First-principles data

Measurements on CaV2O6 (C2/m) find a formation enthalpy of -2330 kJ/mol (298 K). Within r2SCAN+D3, CaV2O6 (calcium vanadium oxide) (#12) is found to have an E_f of -2.81 eV atom⁻¹.
In experiments on SmBiW2O9 (Pnma), a = 32.38, b = 5.664, c = 3.996 Å (293 K, diffraction, on the paper's own axes). Within HSE06+D3, SmBiW2O9 (samarium bismuth tungsten oxide) (#62) is found to have a unit-cell edge length a of 32.217 angstrom, a b-axis lattice constant of 5.623 angstrom and a lattice parameter c of 3.964 angstrom.